compound & symmetry & system & functional & result & experimental value \\
\hline
ZnSc4MgO8 & R3m & - & HSE06 & lattice constant a 6.202 Å; lattice constant c 14.88 Å & - \\
SrPO3F & P21/c & - & r2SCAN & lattice constant a 6.706 Å; lattice constant b 7.117 Å; lattice constant c 8.724 Å & a = 6.717, b = 7.118, c = 8.67 Å (293 K, powder X-ray diffraction, on the paper's own axes) \\
AlCu3Nb2 & P6_3/mmc & Hf_{Nb}, 1/12 substitution & PET-OMat-S (machine-learned potential) & substitution energy -0.2 eV & - \\
AgRuO4 & C2/c & Co_{Ru}, 1/4 substitution & TM & density of states within about 0.4 eV of the Fermi level 0.429 states/eV per atom & - \\
FeNi7 & P-6m2 & - & PET-OMat-S (machine-learned potential) & formation energy 0.0 eV per atom & - \\
VPd & - & (001) film, about 12 Å thick, with Ni for the outermost Pd & r2SCAN & work function 4.9 eV & - \\
PdPtNi3 & Pm & - & AM05 & net magnetic moment 0.5 μB per atom & - \\
SrSb2 & P2_1/m & (010) face, 6.5 Å thick & PBEsol & surface energy 0.7 J/m² & - \\